Formula	Space group	Case	Method	Remark	Maximum zone-center phonon frequency (no LO-TO splitting) [cm-1]	expt.
Zr4Nb4SiGe3	I4mm	-	PET-MAD-S 1.6 (machine-learned potential)	without LO-TO splitting	318	-
CuAlBr4	I-4	-	PET-OMAD-S+D3(BJ) (machine-learned potential)	without LO-TO splitting	381	-
CdSnS2	P4/mmm, #123	-	DFT-PBEsol	without LO-TO splitting	202	-
MnPt8	I4/mmm	+4.5% shear strain between [100] and [001]	DFT-r2SCAN	without LO-TO splitting	225	-
α-zinc diphosphide	P4_32_12, #96	+2% (001) biaxial strain	DFT-r2SCAN	without LO-TO splitting	471	-
barium zinc oxysulfide (BaZnOS)	P6_3mc, #186	-	r²SCAN+D3(BJ)	without LO-TO splitting	613	-
LiVF6	C2/m	+1.2% uniaxial strain along [001]	DFT-PBEsol	without LO-TO splitting	674	-
LaMo2Si2C	P4/mmm, #123	-	DFT-r2SCAN	without LO-TO splitting	505	-
InAl2NSb2	Cm, #8	-	SevenNet-0 (machine-learned potential)	without LO-TO splitting	618	-
MoPt2	I4/mmm, #139	-	DFT-HSE06	without LO-TO splitting	177	-
kesterite copper zinc tin sulphide	-	-1.2% (001) biaxial strain	DFT-r2SCAN	without LO-TO splitting	350	unstrained Cu2ZnSnS4 (I-4): highest zone-centre phonon = 352 cm⁻¹ (single crystal, polarised Raman scattering)
TiWMo2Si8	Pmmm, #47	-	PET-OMat-S (machine-learned potential)	without LO-TO splitting	418	-